{"compound": "KYS2", "space_group": "R-3m", "system": "(11-20) surface, 6.1 Å film", "experimental value": "KYS2 (R-3m): optical gap 4.01 eV (at room temperature, from photoluminescence excitation spectra, on an Eu-doped single crystal)", "method": "HSE06@PBE", "calculated band gap [eV]": 3.05}